Computed values

Crystal & Symmetry & Case & Method & Remark & Result & expt. \\
\hline
W5Mo2 & I4/mmm & - & PBE & - & volume 16.1 Å³ per atom & - \\
AgAuB2C2 & P-3m1 & - & rev-vdW-DF2 & - & density of states within about 0.2 eV of the Fermi level 0.235 states/eV per atom & - \\
Co3NiCu3Zn & P-6m2 & external pressure of 2 GPa & r2SCAN & - & calculated band gap 0.00 eV & - \\
W3VS2Se6 & Pm & - & PBE+D3(BJ) & - & density 8.300 g/cm³; mean distance to the nearest neighbour 2.469 Å; lattice constant a 5.629 Å; lattice constant b 3.249 Å; lattice constant c 12.47 Å; β of the conventional cell 90.14 ° & - \\
CaCdS2O8 & Amm2 & uniaxially strained by +2.4% along [100], zero transverse strain & PBEsol & - & electron effective mass 0.52 electron masses & - \\
orthorhombic tridymite (silicon(IV) oxide) & C2221 & - & r2SCAN & doubtful: it includes the strain energy of another functional's geometry & formation energy -3.04 eV per atom & SiO2 (P3121): formation enthalpy -3.147 eV/atom (298 K, Kubaschewski thermochemical tables) \\
Cu2HfVO4 & P4/mmm & - & PBEsol & - & formation energy -1.57 eV per atom & - \\
GaBAsP & R3m & -0.75% strain applied along the [1-100] axis & LDA & - & energy relative to the unstrained cell 0.558 meV/atom; uniaxial stress, positive in tension -1.449 GPa & - \\